Computed values

compound & symmetry & system & theory & remark & result & expt. \\
\hline
Cd2 Ra1 Sb2 & P-3m1, trigonal & at 2 GPa & DFT (LDA) & - & density of states within about 0.2 eV of the Fermi level 0.049 states/eV per atom & - \\
WCo3Al2 & P4/mmm & -1.5% biaxial strain in the (001) plane & r2SCAN+rVV10 & - & density of states within about 0.2 eV of the Fermi level 0.384 states/eV per atom; energy relative to the unstrained cell 7.410 meV/atom; mean in-plane stress, positive in tension -6.771 GPa & - \\
Ag2 Au1 In1 & P4/mmm, tetragonal & - & DFT-HSE06 & - & density of states within about 0.2 eV of the Fermi level 0.224 states/eV per atom; mean Fermi velocity 14.26 10⁵ m/s & - \\
In1 Pt1 Zn2 & I-4m2, tetragonal & on the lattice of PtAu2In & WC & - & density of states within about 0.2 eV of the Fermi level 0.349 states/eV per atom; mean Fermi velocity 7.521 10⁵ m/s & - \\
LiMgLaPd2 & I-4m2 & +1.6% uniaxial strain along [100], other dimensions held & vdW-DF-cx & - & density of states within about 0.2 eV of the Fermi level 0.486 states/eV per atom; energy relative to the unstrained cell 1.502 meV/atom; uniaxial stress, positive in tension 1.490 GPa & - \\
Ru1 Y2 Zn2 & I4/mmm, tetragonal & on the lattice of Sc2RuZn2 & BEEF-vdW & - & density of states within about 0.2 eV of the Fermi level 0.404 states/eV per atom & - \\
Cu2 Ir1 Mg6 & P-3m1, trigonal & - & DFT-HSE06 & - & density of states within about 0.2 eV of the Fermi level 0.322 states/eV per atom & - \\
Hf2 N3 W1 & Immm, orthorhombic & - & rev-vdW-DF2 & - & density of states within about 0.2 eV of the Fermi level 0.333 states/eV per atom & - \\
S2 Se2 Te2 Zr3 & P3m1, trigonal & - & BEEF-vdW & - & density of states within about 0.2 eV of the Fermi level 0.254 states/eV per atom & - \\
Au2 Mg1 Mn1 N2 Ni4 & I4/mmm, tetragonal & - & PBEsol+SOC & not the ground state & density of states within about 0.2 eV of the Fermi level 0.559 states/eV per atom; largest spin moment on one atom 3.139 μB; largest orbital moment on one atom, in size 0.025 μB & - \\
Ni1 Pt2 Ru5 & I4/mmm, tetragonal & on the lattice of Co2NiRu5 & r2SCAN+rVV10 & - & density of states within about 0.2 eV of the Fermi level 1.079 states/eV per atom & - \\
Ni1 Si1 Ta1 & F-43m, cubic & at 15 GPa & WC & - & density of states within about 0.2 eV of the Fermi level 0.698 states/eV per atom; mean Fermi velocity 3.999 10⁵ m/s & - \\
Cu2 Ge1 Si1 Sr2 & P-6m2, hexagonal & - & mBEEF & - & density of states within about 0.2 eV of the Fermi level 0.573 states/eV per atom & - \\
Ag1 Pt7 & Fm-3m, cubic & - & DFT-r2SCAN & - & density of states within about 0.2 eV of the Fermi level 1.231 states/eV per atom & - \\
La2PtCu & Amm2 & - & DFT-HSE06 & - & density of states within about 0.2 eV of the Fermi level 0.742 states/eV per atom; mean Fermi velocity 4.201 10⁵ m/s; shear modulus (Hill average) 13.98 GPa; Young's modulus (Hill average) 39.02 GPa; Poisson's ratio (Hill average) 0.396; longitudinal speed of sound in a polycrystal 3.057 km/s & - \\
LaMnSi & P4/nmm & - & PBEsol+SOC & - & density of states within about 0.2 eV of the Fermi level 0.792 states/eV per atom; largest spin moment on one atom 1.831 μB; largest orbital moment on one atom, in size 0.020 μB & ordered moment = 3.27 μB (powder, for Mn, 1.4 K, neutron diffraction) \\